crystal & space group & case & expt. & functional & remark & result \\
\hline
In$_{2}$GaSb$_{3}$ & P3m1, No. 156 & - & - & DFT (LDA) & - & computed band gap 0.00 eV \\
SrLu$_{2}$S$_{2}$H$_{4}$ & I4/mmm, No. 139 & - & - & SevenNet-0 (machine-learned potential) & - & volume per atom 14.5 Å^3/atom \\
Y$_{2}$HfTi$_{3}$Ir$_{4}$ & C222, No. 21 & - & - & DFT (LDA) & - & D(E) averaged from about 0.2 eV below to about 0.2 eV above E$_{F}$ 0.978 states/eV per atom \\
NbCoGa$_{2}$ & P4/mmm, No. 123 & - & - & r2SCAN+rVV10 & - & volume per atom 13.8 Å^3/atom \\
Zn$_{7}$SeS$_{5}$Te & Cm, No. 8 & - & - & r2SCAN+D3(BJ)-ATM & - & volume per atom 20.9 Å^3/atom \\
WC-type MoN & P-6m2 & - & - & DFT (r2SCAN) & - & stiffness matrix element C33 753.0 GPa; stiffness matrix element C44 125.5 GPa; ν$_{H}$ 0.292; longitudinal sound speed in the polycrystalline material 8.209 km/s; transverse elastic wave velocity in the polycrystal 4.450 km/s; Debye temperature derived from elastic moduli 683.6 K \\
In2Si2O7 & C2/m & +1% uniaxial strain along [001] & unstrained In2Si2O7 (C2/m): volume 11.89 Å³/atom (300 K, diffraction) & r2SCAN+D3(BJ) & - & volume per atom 11.9 Å^3/atom \\
K$_{3}$RbGe$_{2}$As$_{4}$ & Cm, No. 8 & - & - & r2SCAN+D3(BJ) & doubtful: it includes the strain energy of another functional's geometry & ΔE$_{f}$ -0.52 eV atom⁻¹ \\